Computed values

Formula & Symmetry & Theory & Remark & Volume [Å³ per atom] & experiment \\
\hline
Au₅Ag₄ & I4/mmm & r2SCAN meta-GGA & - & 17 & - \\
Mg₄CuIn & C2/c & MACE-MPA-0 (machine-learned potential) & - & 21 & - \\
ordered PdPtNi₂Si₁.₅Ge₀.₅ & Pm & DFT (PBEsol) & - & 13 & - \\
ordered Y₄BiTe₁.₅S₁.₅ & C2/m & SevenNet-0 (machine-learned potential) & - & 27 & - \\
Rh5Pt2 & I4/mmm & PET-OMat-S (machine-learned potential) & - & 14 & - \\
NbW & P4/nmm & r²SCAN+SOC & - & 17 & - \\
TiVCrMn & F4̄3m & MACE-MPA-0 (machine-learned potential) & - & 13 & - \\
Pd₄Mn₅PtNi₄ & Amm2 & r2SCAN meta-GGA & not the ground state & 14 & - \\
ordered Zn₀.₃₇₅Hg₀.₆₂₅Se₀.₅Te₀.₅ & P1 & r2SCAN meta-GGA & - & 30 & - \\
Ba₄MgIn & P4/mmm & SevenNet-l3i5 (machine-learned potential) & - & 54 & - \\
trizinc diantimonide & P1̄ & DFT (PBEsol) & - & 24 & - \\
Ir₄Pt₂AlCo₅ & I4/mmm & DFT (PBEsol) & doubtful & 13 & - \\
SnSe₅ & C2/m & rVV10 & - & 26 & - \\
ordered Hf₁.₅Ti₁.₅Al & Pmm2 & r2SCAN meta-GGA & - & 19 & - \\
WMo₂Se₃Te₃ & Cm & rev-vdW-DF2 & - & 23 & - \\
indium vanadate & Cmcm & DFT (PBEsol) & - & 14 & volume = 13.53 Å³/atom (diffraction) \\